Calculated properties

Al2PBi (I-42d) by r2SCAN → bulk modulus B_0 65 GPa
CsRbPdSe₂ (C2/m, no. 12) by r2SCAN → bulk modulus B_0 29 GPa
LaIr2PdAl4 (R-3m) by PET-OMAD-S (machine-learned potential) → bulk modulus B_0 116 GPa
MgGeAsP (I2₁2₁2₁, no. 24) by PBEsol → bulk modulus B_0 63 GPa
Ca₃Bi₃As₂PSe₃ (Cm, no. 8) by r2SCAN → bulk modulus B_0 54 GPa
AlIn₃SbTe₃ (Immm, no. 71) by PET-MAD-S 1.6 (machine-learned potential) → bulk modulus B_0 47 GPa
KGaS₂ (Pna2₁, no. 33) by MACE-MPA-0 (machine-learned potential) → bulk modulus B_0 29 GPa
Y4AlZn5 (Amm2) by PET-MAD-S 1.6 (machine-learned potential) → bulk modulus B_0 61 GPa
NiAu₂Zn (P4mm, no. 99) by PET-OMat-S (machine-learned potential) → bulk modulus B_0 135 GPa
La₄Cs₄SeS₃Te₄ (R3m, no. 160) by PBEsol → bulk modulus B_0 32 GPa
CuAgO₂ (I4₁22, no. 98) by r2SCAN → bulk modulus B_0 141 GPa [experiment: CuAgO2 (C2/m): bulk modulus = 118.2 GPa (high-pressure X-ray powder diffraction to 36 GPa)]
Mo2Ge3 (C2/m) by MACE-MPA-0 (machine-learned potential) → bulk modulus B_0 136 GPa